Task: estimate the r2SCAN result for rhombohedral Na4BiPu3S8 (R-3m).
Answer: magnetisation 0.46 T

Task: estimate the r2SCAN result for orthorhombic TaVMn2 (Pmma).
Answer: magnetisation 0.10 T and spin polarisation at Fermi level 4 %

Task: estimate the r²SCAN+rVV10 result for orthorhombic CsHgPuSe3 (Cmcm).
Answer: magnetisation 0.31 T

Task: estimate the r²SCAN+rVV10 result for triclinic C12H10CuN4O11 (P-1).
Answer: magnetisation 0.030 T

Q: What does r²SCAN+U give for orthorhombic Mn2O(PO4) (Pnma)?
A: The magnetisation is 1.11 T.

Task: estimate the r²SCAN+rVV10 result for orthorhombic KAgUS3 (Cmcm).
Answer: magnetisation 0.16 T

Task: estimate the r2SCAN result for Fe4Ni7Pd (P-1).
Answer: magnetisation 1.47 T and spin polarisation at Fermi level -63 %

Q: What does r2SCAN give for cubic TaVRuAl (F-43m)?
A: The magnetisation is 0.58 T and the spin polarisation at Fermi level is -22 %.

Q: What does r2SCAN give for La12Co6Si (Im-3)?
A: The magnetisation is 0.015 T and the spin polarisation at Fermi level is -3 %.

Task: estimate the r2SCAN result for La4RuAl (C2/c).
Answer: magnetisation 0.032 T and spin polarisation at Fermi level 1 %

Task: estimate the r2SCAN result for FeNi2 (C2/m).
Answer: magnetisation 1.57 T and spin polarisation at Fermi level -56 %
In the lab, FeNi2 (alloy, Fm-3m) shows a saturation moment per atom of 1.444 μB (2 K, SQUID).

Q: What does r²SCAN+rVV10 give for monoclinic Rb3U2TiTe6 (C2/m)?
A: The magnetisation is 0.19 T and the spin polarisation at Fermi level is 100 %.